formula	space group	system	theory	result	observed
Na2NbF6	P42/mnm	-	PBE	density 3.07 g/cm^3; energy relative to the most stable decomposition products 8 meV atom⁻¹; atomisation energy per atom 4.74 eV per atom	-
Cs2PdAs2	Cmcm	-	r2SCAN+rVV10	largest atomic magnetic moment 0.14 Bohr magnetons; net magnetization 0.06 T; modulus of the electron spin polarization P(EF) 47 %; ferromagnetic stabilization energy relative to the lowest competing magnetic order 19 meV per magnetic atom	-
BaRh3PbBi2	R-3m	-	r2SCAN	net magnetization 0.0 μB per atom	-
cubic RbYMnF6	F-43m	-	r2SCAN+U	calculated direct band gap 4.79 eV	-
orthorhombic Bi4Te3Se3	Pmn2_1	-	HSE06	calculated direct band gap 1.20 eV	-
monoclinic CuNbO3	C2/m	gap: HSE06, wavelength: 589, thickness: 500	an independent-particle absorption spectrum (r2SCAN, shifted to HSE06's gap)	calculated optical absorption edge minus bandgap 0.04 eV; refractive index at 589 nm 2.60; birefringence (λ = 589 nm) 0.297	-
Y4Pd3	I-43d	-	PBEsol	volume per atom 23 Å^3/atom	-
tetragonal NaGdRe4O16·4H2O	P-4n2	-	r2SCAN+rVV10	volume per atom 13 Å^3/atom	volume = 13.13 Å³/atom (diffraction)
trigonal AgPbI3	P-31m	-	r2SCAN+rVV10	volume per atom 39 Å^3/atom	-
hexagonal Au3Tl2In	P6_3/mmc	-	r2SCAN	density 13.75 g/cm^3; atomisation energy per atom 2.86 eV per atom; DOS at the Fermi level 0.293 per eV per atom	-
tetragonal Cs2FeCl5	P4/mmm	-	r2SCAN+rVV10	net magnetization 0.0 μB per atom	-
monoclinic (H3O)Cl3	C2/m	-	r2SCAN+D4	net magnetization 0.0 μB per atom	-
monoclinic (HClO)(BrClO)	P2_1	-	r2SCAN+D4	volume per atom 23 Å^3/atom	-
monoclinic NaAlCrO5	P2_1	without spin polarization	r2SCAN+U	E_form -2.3 eV per atom	-
tetragonal CrReB	P4/mbm	-	r2SCAN	net magnetization 0.0 μB per atom	-
Ta3N5	Cmcm	-	r2SCANh	calculated bandgap energy 2.2 eV	-
hexagonal ZrCo5	P6/mmm	-	PBE	largest atomic magnetic moment 1.54 Bohr magnetons; net magnetization 0.97 T; modulus of the electron spin polarization P(EF) 73 %; ferromagnetic stabilization energy relative to the lowest competing magnetic order 58 meV per magnetic atom	-
BaGa2GeTe6	P1	-	r2SCAN	volume per atom 35 Å^3/atom	-
KMnRhS3	R-3m	-	r2SCAN	density 4.01 g/cm^3; energy relative to the most stable decomposition products 38 meV atom⁻¹; atomisation energy per atom 4.06 eV per atom	-
cubic NbPtIn	F-43m	-	r2SCAN	volume per atom 20 Å^3/atom	-
trigonal NaAlSiC2	P3m1	-	HSE06	calculated bandgap energy 2.5 eV	-
cubic ZrCoBi	F-43m	-	r2SCAN	shear modulus 70 GPa; elastic modulus 178 GPa	-
orthorhombic MoOF	Pmn2_1	-	r2SCAN+U	largest atomic magnetic moment 1.63 Bohr magnetons; net magnetization 0.00 T; ferromagnetic stabilization energy relative to the lowest competing magnetic order -37 meV per magnetic atom	-
Ba2SiSe4	Pnma	-	HSEsol	calculated bandgap energy 3.0 eV	-
K2MoCl6	I4/m	-	r2SCAN+U+rVV10	E_form -1.7 eV per atom	K2MoCl6 (Fm-3m): formation enthalpy = -1475 kJ/mol (single crystal, 298 K)
Eu2SiO4	Ama2	-	r2SCAN+U, with Eu²⁺ and U = 5 eV	energy gap Eg including the 4f states at the r2SCAN+U level 2.24 eV	-
orthorhombic RbFe2F6	Imma	-	r2SCAN+rVV10	volume per atom 15 Å^3/atom	RbFe2F6 (Pnma): volume = 14.78 Å³/atom (296 K, diffraction)
NaSbSe2	P2/c	-	r2SCAN+rVV10	calculated direct band gap 0.82 eV	NaSbSe2 (Fm-3m): band gap = 1.3 eV (298 K, approximate)
Cu3NbSe4	I-42m	-	vdW-DF-cx	net magnetization 0.0 μB per atom	-
orthorhombic MnPt3O4	Cmmm	-	r2SCAN+U	net magnetization 0.0 μB per atom	-
orthorhombic MnCrTe2Br	Pnma	-	r2SCAN+rVV10	density 5.59 g/cm^3; energy relative to the most stable decomposition products 46 meV atom⁻¹; atomisation energy per atom 3.40 eV per atom	-
CsPtBr3	Pm-3m	-	r2SCAN	net magnetization 0.0 μB per atom	-